DFT results

compound, space group, case, theory, remark, highest optical phonon frequency at Γ [cm⁻¹], expt.
B₄N₃P, "Amm2, No. 38", -, vdW-DF2, without LO-TO splitting, 1088, -
WSSe, -, "two-dimensional crystal, biaxially strained in plane by -2.4%", PBEsol, without LO-TO splitting, 428, -
rock salt ScN, -, -, PW91, without LO-TO splitting, 282, "ScN (Fm-3m): highest zone-centre phonon 340.7 cm⁻¹ (film, spectroscopic ellipsometry)"
AgYSeTe, "R3m, No. 160", -, PET-OMat-S+D3(BJ) (machine-learned potential), without LO-TO splitting, 169, -
rock salt LaTe, "Fm3̄m, No. 225", -, LDA, without LO-TO splitting, 158, -
Hf₂SiGe, "Pmmm, No. 47", -, LDA, without LO-TO splitting, 323, -
GaCaLiAs₂, "P3m1, No. 156", (0001)-plane biaxial strain: -3.6%, PBE+D3, without LO-TO splitting, 418, -
BiSBr, -, "two-dimensional crystal, biaxially strained in plane by +0.75%", PBEsol, without LO-TO splitting, 236, -
MgSiAs₂, "R3̄m, No. 166", "+3% (0001) biaxial strain, out-of-plane dimension fixed", PBEsol, without LO-TO splitting, 257, -
ReWSn₂S₈, "Pmm2, No. 25", -, PET-OMat-S (machine-learned potential), without LO-TO splitting, 449, -
CdCl₂, "R3̄m, No. 166", strained +4.5% in shear between [11̄00] and [0001], r²SCAN+D3(BJ), without LO-TO splitting, 236, -
BiKO₂, "R3̄m, No. 166", -, PBE, without LO-TO splitting, 385, -